Calculated properties

## rutile (titanium dioxide), +1% uniaxial deformation along [001]
DFT (LDA) results
calculated energy band gap: 1.8 eV
observed: unstrained TiO2 (rutile, P42/mnm): band gap = 3.05 eV (crystalline)

## TiNaAs (space group P4/nmm)
HSEsol results
calculated energy band gap: 0.0 eV

## Pb4SSe3 (space group P4/mmm), -4.5% uniaxial strain along [001]
DFT-r2SCAN results
calculated energy band gap: 0.4 eV

## SnZrSSe<sub>3</sub> (space group P3m1), biaxially strained by +2% in the (0001) plane
HSE06@PBE results
calculated energy band gap: 1.2 eV

## aluminum antimonide (AlSb) (space group Immm)
HSEsol results
calculated energy band gap: 0.0 eV
observed: AlSb (F-43m): band gap = 1.68 eV (27 K)

## ZnPt<sub>3</sub>O<sub>6</sub> (space group Cmmm)
revTPSS results
calculated energy band gap: 0.4 eV

## BiYSbO<sub>4</sub>Br (space group I4/mmm), biaxially strained by +0.75% in the (001) plane
HSE06@PBE results
calculated energy band gap: 1.8 eV

## In2GaAlN4 (space group P3m1)
GLLB-SC results
calculated energy band gap: 1.3 eV

## indium niobate (InNbO<sub>4</sub>) (space group C2/m)
DFT (LDA) results
calculated energy band gap: 3.4 eV

## Mg<sub>2</sub>SSe (space group P-4m2), -0.8% uniaxial deformation along [001]
GW (G0W0 from PBE) results
calculated energy band gap: 4.3 eV

## ZnCdMgTe<sub>3</sub> (space group P3m1), +1% (0001) biaxial strain, out-of-plane dimension fixed
HSE06@PBE results
calculated energy band gap: 1.6 eV

## V2S3Te (space group P3m1)
PBE+D3(BJ) results
calculated energy band gap: 0.0 eV

## sodium sulfide (Na<sub>2</sub>S) (space group Pnma)
DFT-r2SCAN results
calculated energy band gap: 2.9 eV

## ZnFePBr (space group Pm)
DFT-r2SCAN results
calculated energy band gap: 0.0 eV

## nickel disilicide (NiSi<sub>2</sub>) (space group I4/mmm)
DFT-PBE results
calculated energy band gap: 0.0 eV

## Ag<sub>5</sub>PS<sub>4</sub>I<sub>2</sub> (space group Amm2), +2% (001) biaxial strain, out-of-plane dimension fixed
HSE06@PBE results
calculated energy band gap: 2.0 eV

## ZnMgO<sub>2</sub> (space group R3m), biaxially strained by -0.8% in the (0001) plane
PBE+D3 results
calculated energy band gap: 1.6 eV
observed: ZnMgO2 (alloy, P63mc): band gap = 4.5 eV (film)

## TiSiC2 (space group P63mc)
rSCAN results
calculated energy band gap: 1.3 eV

## trigonal selenium (space group P3<sub>2</sub>21), biaxially strained by +0.8% in the (0001) plane
HSE06@PBE results
calculated energy band gap: 1.1 eV
observed: unstrained Se (P3121): band gap = 1.86 eV

## InSbTe<sub>3</sub>, 2D sheet
DFT-PBE results
calculated energy band gap: 0.4 eV

## rock-salt barium telluride, +2.4% uniaxial deformation along [001]
DFT (LDA) results
calculated energy band gap: 1.3 eV

## Ga2SbCl (space group P-6m2)
rev-vdW-DF2 results
calculated energy band gap: 0.0 eV

## Cu<sub>7</sub>InO<sub>4</sub> (space group P2/m), biaxially strained by -1.5% in the (100) plane
PBE0 results
calculated energy band gap: 1.7 eV

## TaSi<sub>3</sub>C<sub>4</sub> (space group Cm)
GFN1-xTB (tight binding) results
calculated energy band gap: 0.0 eV

## LaYGa2O6 (space group R32), at 15 GPa
HSE06@PBE results
calculated energy band gap: 6.0 eV

## W<sub>2</sub>Ti (space group P-3m1)
DFT-PBEsol results
calculated energy band gap: 0.0 eV

## aluminum arsenate (AlAsO<sub>4</sub>) (space group P3<sub>1</sub>21), biaxially strained by +3% in the (0001) plane
PBE0@PBE results
calculated energy band gap: 6.7 eV

## GaIn<sub>3</sub>S<sub>6</sub> (space group R3), biaxially strained by -3% in the (0001) plane
DFT-PBEsol results
calculated energy band gap: 0.5 eV

## SnZrHf<sub>2</sub>S<sub>8</sub> (space group I-42m)
DFT-r2SCAN results
calculated energy band gap: 1.3 eV

## CaCsClI<sub>2</sub> (space group P4/mmm)
HSE06@PBE results
calculated energy band gap: 5.0 eV

## AuCrO<sub>2</sub> (space group R-3m), 10 GPa
PBEsol+U results
calculated energy band gap: 1.1 eV

## Cd3Mg4O7 (space group Imm2), -1% uniaxial strain along [010]
DFT-r2SCAN results
calculated energy band gap: 1.7 eV